Computed values

crystal & space group & system & expt. & theory & remark & calculated band gap [eV] \\
\hline
Ca2Ge3O8 & C2/m & - & - & hybrid DFT (HSE06) & - & 5.06 \\
NbAgCoNi3 & R3m & - & - & DFT-LDA & - & 0.00 \\
LiZrRhSn & F-43m & under biaxial strain of -2.25% in the (001) plane, other dimensions fixed & - & WC & - & 1.37 \\
VMn2Al & Fm-3m & - & - & SCAN+rVV10 & doubtful & 0.00 \\
HgGaAlS3Se & P1 & -1% biaxial strain in the (010) plane & - & DFT (r2SCAN) & - & 1.99 \\
wurtzite CdTe & P63mc & +0.5% uniaxial strain along [0001] & CdTe (P63mc): band gap 1.47 eV (film, UV-Vis absorption) & DFT-LDA & - & 0.61 \\
Rb2CdF2I2 & I4/mmm & (001)-plane biaxial strain: -1.5% & - & hybrid DFT (HSE06) & - & 3.61 \\
Ti4InMgC2 & P-6m2 & - & - & AM05 & - & 0.00 \\
niobium gallium carbide MAX phase & P6_3/mmc & (10-10)-plane biaxial strain: +2.4% & - & hybrid DFT (HSE06) & - & 0.00 \\
ordered In0.25Ga0.75P0.25Sb0.5As0.25 & Pmm2 & - & - & hybrid DFT (HSE06) & - & 0.47 \\
ScRhIr2 & P4/mmm & - & - & MS-B86bl & - & 0.00 \\
CsIrS2 & R-3m & - & - & CAM-B3LYP & - & 5.24 \\
ordered Ga0.5Al0.5As & P2/m & - & - & hybrid DFT (HSE06) & - & 0.69 \\
3R-copper indium oxide & - & uniaxial strain ε = +0.5% along [0001] & - & GW (G0W0 from PBEsol) & - & 1.41 \\
Al2Cu & Pmmm & - & Al2Cu (Al2Cu type, I4/mcm): band gap 0 eV (a metal, no gap) & HSE12s & doubtful: it relaxed to a cell whose proportions differ from the given one's by over 8% & 0.00 \\
TiSi2C3 & I-4m2 & +1.5% uniaxial strain along [001], other dimensions held & - & MVS & - & 1.23 \\
BaCu2HfTe4 & I222 & - & - & DD-r2SCANH & - & 2.12 \\
HfThCl8 & I-4m2 & (110)-plane biaxial strain: +1.5% & - & DD-RSH-CAM & - & 5.84 \\
BaCuZnSn & R3m & - & - & PBEsol+D3(BJ) & - & 0.00 \\
TiWC & Pmn2_1 & - & - & BEEF-vdW & - & 0.00 \\
B6NP5 & Pmm2 & - & - & B3PW91 & - & 2.24 \\
Ti2CoN & Cmcm & - & - & HISS & - & 0.00 \\
Au2ZnSiS4 & Pmn21 & - & - & hybrid DFT (HSE06) & - & 2.46 \\
Sc2S2Se & Immm & uniaxial strain ε = +2% along [001] & - & M06 & - & 2.93 \\
hafnium monoboride & P2_1/m & - & HfB (cubic, Fm-3m): band gap 0 eV (a metal, no gap) & WC & - & 0.00 \\
LaCu5F8 & I-4m2 & - & - & r2SCANh+SOC & - & 2.23 \\
ZrNbRe2 & P4/mmm & - & - & HSEsol & - & 0.00 \\
IrRh4Al5 & P4/m & - & - & HSE12s+SOC & - & 0.00 \\
TlRbBi2S4 & C2 & on the lattice of CsRbBi2S4 & - & DSH & - & 2.76 \\
Zr7Au & P4/mmm & - & - & hybrid DFT (HSE06) & - & 0.00 \\
RbNaHgF6 & P312 & lattice fixed to that of CsNaHgF6 & - & hybrid DFT (HSE06) & - & 0.00 \\
ThTeF2 & Pmmn & uniaxial strain ∥ [001]: -2.4%, transverse dimensions constant & - & hybrid DFT (HSE06) & - & 2.17 \\